At the B1WC level, Sc2GaN3 in Pmmn, No. 59 shows a theoretical band gap of 1.83 eV.
At the BEEF-vdW level, LiCuH in P4/mmm, No. 123 shows a theoretical band gap of 0.00 eV.
According to HSE, Ca3Mg2Cu2As4 in P-3m1, No. 164 has a theoretical band gap of 0.98 eV.
When In0.5Al0.5P (alloy, F-43m) is measured, the smallest direct gap is 2.69 eV (film, 5 K). At the HSE level, CuPt-type In0.5Al0.5P shows a theoretical band gap of 2.06 eV.
Experimentally, SiO2 (amorphous, fused silica) has a band gap of 9.0 eV (298 K). At the HSE level, SiO2 in P21/c shows a theoretical band gap of 7.49 eV.
According to HSE, TiNbCoAl5 in P4/mmm, No. 123 has a theoretical band gap of 0.00 eV.
According to r2SCAN0, InAl2As2P in Pm has a theoretical band gap of 3.08 eV.
According to LAK, MgCd2Se3 in Cmc2_1, No. 36 (+2% equibiaxial strain in (001)) has a theoretical band gap of 2.00 eV.
According to HSE, Hf3Ru6InGa2 in Immm, No. 71 has a theoretical band gap of 0.00 eV.
According to HISS, ordered Ga0.5Al0.5As in P2/m, No. 10 has a theoretical band gap of 0.89 eV.
At the HSE level, SrCuYS3 in Cmcm, No. 63 (cell parameters taken from SrCuBiS3) shows a theoretical band gap of 2.36 eV.
According to HISS, Nb3Mo2Co in P4/mmm, No. 123 has a theoretical band gap of 0.00 eV.